Simulation summary

When ordered Sn₀.₂₅Si₀.₂₅Ge₀.₅ (#160) is calculated with DFT-PBEsol, the average volume per atom is 24.8 A^3/atom.

We ran DFT-PBEsol on Ta₂CS (#38) (+2.4% (001) biaxial strain) and found that its average volume per atom is 14.5 A^3/atom.

We ran PET-OMat-S (machine-learned potential) on Zn₃SnO₄ (#156) and found that its average volume per atom is 13.9 A^3/atom.

We ran DFT-PBEsol on AlInO₃ (#161) and found that its average volume per atom is 10.2 A^3/atom.

When ordered Cd₀.₅Zn₀.₅S (#156) is calculated with Stillinger-Weber (force field), the average volume per atom is 22.1 A^3/atom.

When Ga3B3N5As (P3m1) (-0.75% biaxial strain in the (0001) plane) is calculated with r²SCAN+rVV10, the average volume per atom is 9.9 A^3/atom.

When Zn₂CoMo (#123) is calculated with DFT-PBE, the average volume per atom is 13.6 A^3/atom.

Experiment gives Al2YSi2 (P-3m1) a volume of 20.06 Å³/atom (diffraction). We ran PET-OMat-S (machine-learned potential) on Al₂YSi₂ (#164) and found that its average volume per atom is 20.1 A^3/atom.

When CrMo₂TaN₄ (#156) (P = 3 GPa) is calculated with MACE-MPA-0 (machine-learned potential), the average volume per atom is 9.9 A^3/atom.

When LaBiAl2O6 (I-42m) (+1.5% uniaxial strain along [100]) is calculated with DFT-PBEsol, the average volume per atom is 10.8 A^3/atom.

Experiment gives Cu2CaSi2 (I4/mmm) at ambient pressure a volume of 16.32 Å³/atom (diffraction). When Cu₂CaSi₂ (#139) (P = 4 GPa) is calculated with DFT-PBEsol, the average volume per atom is 15.3 A^3/atom.

When HfSc₂SiO₇ (#8) is calculated with DFT-PBEsol, the average volume per atom is 12.9 A^3/atom.

We ran DFT-PBEsol on TiTaSi2 (Pmm2) and found that its average volume per atom is 14.9 A^3/atom.

When GaAlNAs (#6) is calculated with DFT-PBEsol, the average volume per atom is 16.6 A^3/atom.

When TiZr2O6 (Immm) (at 1.5 GPa) is calculated with MACE-MPA-0 (machine-learned potential), the average volume per atom is 10.7 A^3/atom.

We ran DFT (r2SCAN) on Sn₂LaKO₆ (#123) (+0.8% (001) biaxial strain) and found that its average volume per atom is 13.6 A^3/atom.

When Hf6CO (P312) is calculated with MACE-MPA-0 (machine-learned potential), the average volume per atom is 17.7 A^3/atom.

When AlGa₂ScO₆ (#146) (uniaxial [112̄0] strain of +0.5%) is calculated with MACE-MPA-0 (machine-learned potential), the average volume per atom is 10.1 A^3/atom.

When AlIn3N4 (Pm-3m) is calculated with DFT-PBEsol, the average volume per atom is 11.7 A^3/atom.

We ran PET-OMat-S+D3(BJ) (machine-learned potential) on ordered W₀.₇₅Mo₀.₂₅Se₂ (#187) and found that its average volume per atom is 19.9 A^3/atom.

We ran MACE-MPA-0+D3(BJ) (machine-learned potential) on Al₂CdTe₄ (#227) and found that its average volume per atom is 28.8 A^3/atom.

In experiments on GeTe (Fm-3m), the volume is 27.16 Å³/atom (diffraction). When cubic GeTe (#225) is calculated with DFT (r2SCAN), the average volume per atom is 26.7 A^3/atom.

We ran PET-OMat-S (machine-learned potential) on GeSc2S2Te2 (I-4m2) and found that its average volume per atom is 24.9 A^3/atom.

When GeSi₂O₆ (#21) (uniaxial [010] strain of +2%) is calculated with CHGNet 0.3.0 (machine-learned potential), the average volume per atom is 15.0 A^3/atom.

In the lab, unstrained CrPO4 (Imma) shows a volume of 11.74 Å³/atom (diffraction). When beta-CrPO4 (Cmcm) (+3% biaxial strain in the (001) plane) is calculated with MACE-MPA-0 (machine-learned potential) (remark: not the ground state), the average volume per atom is 11.2 A^3/atom.

When Pb2Hg4S3Te3 (P3m1) is calculated with PET-MAD-S 1.6 (machine-learned potential), the average volume per atom is 34.0 A^3/atom.

When MoSSe (#156) is calculated with r²SCAN+D3(BJ), the average volume per atom is 19.1 A^3/atom.

When H₂HfWO₆ (#148) is calculated with PET-OMAD-S (machine-learned potential), the average volume per atom is 8.9 A^3/atom.

We ran PET-OMAD-S (machine-learned potential) on VWSi4 (Cmmm) (-0.5% uniaxial strain along [100]) and found that its average volume per atom is 12.9 A^3/atom.

When ZnCdMg₂O₄ (#123) is calculated with MACE-MPA-0 (machine-learned potential), the average volume per atom is 11.0 A^3/atom.

In the lab, unstrained FeCo (Pm-3m) shows a volume of 11.66 Å³/atom (diffraction). When CsCl-type FeCo (uniaxial [110] strain of -1%) is calculated with MEAM (force field), the average volume per atom is 11.6 A^3/atom.

When unstrained TaYO4 (P2/c) is measured, the volume is 12.25 Å³/atom (diffraction). When TaYO₄ (#12) (uniaxial [100] strain of -2%) is calculated with DFT-PBE, the average volume per atom is 15.4 A^3/atom.